DFT results

cubic V₆SiSb [Pm3̄] / r2SCAN / volume: 14 Å3/atom
Nb3AuGa2 [Cmmm] / r2SCAN / volume: 17 Å3/atom
rhombohedral Cu₃Al₂ [R3̄m] / r2SCAN / volume: 13 Å3/atom
tetragonal TaCuGa [I4/mmm] / r2SCAN / volume: 15 Å3/atom
InBi2 [I4/mmm] / r2SCAN+rVV10 / volume: 30 Å3/atom
cubic MgRuPtGa [F4̄3m] / r2SCAN / volume: 14 Å3/atom
orthorhombic Rh₂ZrGe [Cmcm] / r2SCAN / volume: 16 Å3/atom
monoclinic BaCuSbSe₃ [P2₁/m] / r2SCAN+rVV10 / volume: 27 Å3/atom
monoclinic FeNiGe [P2₁/m] / r2SCAN / volume: 12 Å3/atom
monoclinic C₃H₆NNaO₄ [P2₁/c] / r2SCAN+rVV10 / volume: 8 Å3/atom [measured: volume 9.08 Å³/atom (293 K, diffraction)]
tetragonal NiCoGeO₄ [P4₁22] / r2SCAN+U / volume: 10 Å3/atom
tetragonal Fe₃Co₄Al [P4/mmm] / r2SCAN / volume: 11 Å3/atom
HfZrNb2 [Cmm2] / r2SCAN / volume: 20 Å3/atom
rhombohedral Ca₂Rh₃Bi [R3̄m] / r2SCAN / volume: 20 Å3/atom
orthorhombic Cs₃AgO₂ [Pnnm] / r2SCAN+rVV10 / volume: 28 Å3/atom
rhombohedral BaNi₁₂B₆ [R3̄m] / r2SCAN / volume: 10 Å3/atom [measured: volume 10.65 Å³/atom (diffraction)]
tetragonal YAg₈Zn₄ [I4/mmm] / r2SCAN / volume: 17 Å3/atom
VMnSi [P-62m] / r2SCAN / volume: 13 Å3/atom
trigonal TlCaBiF₆ [P3̄1c] / r2SCAN / volume: 20 Å3/atom
Pd14CuSn [Amm2] / r2SCAN / volume: 15 Å3/atom
Ti2Pd2AlSb [I-42d] / r2SCAN / volume: 19 Å3/atom
FeRhIr2 [Pmm2] / r2SCAN / volume: 14 Å3/atom
rhombohedral Ca₃PdPt₈ [R3̄m] / r2SCAN / volume: 18 Å3/atom
CeTh3N4 [Cmmm] / r2SCAN / volume: 17 Å3/atom